crystal  space group  case  theory  remark  result  measured
tantalum pentoxide (Ta2O5)  C2/m  starting from the C2 structure  SevenNet-l3i5 (machine-learned potential)  -  cell volume per atom 18.6 Å^3/atom  Ta2O5 (Pmmm): volume = 12.73 Å³/atom (diffraction)
CdZnSeTe  R3m  +2.4% biaxial strain parallel to (10-10), zero out-of-plane strain  Stillinger-Weber (force field)  without LO-TO splitting  highest phonon wavenumber at q = 0 (without LO–TO splitting) 289 cm⁻¹  -
InAlO3  P63/mmc  -  PBE  without LO-TO splitting  highest phonon wavenumber at q = 0 (without LO–TO splitting) 738 cm⁻¹  -
tungsten diselenide (WSe2)  -  free-standing 2D crystal  LDA  -  calculated minimum vertical band gap 1.745 eV  -
SnSe  -  sheet, +2% biaxial strain in its plane  LDA  doubtful: the k-points may have missed a band edge, or a crossing of bands  calculated band gap E_g 0.90 eV  -
InAuO  Cmme  -  r²SCAN  -  formation energy -0.35 eV/atom  -
WSe3  P4/mbm  -  HSE06@PBE  -  calculated minimum vertical band gap 1.434 eV  -
CdZnBr4  P2/m  -  rev-vdW-DF2  -  avg. NN distance at the Cd site (6 neighbors) 2.783 angstrom  -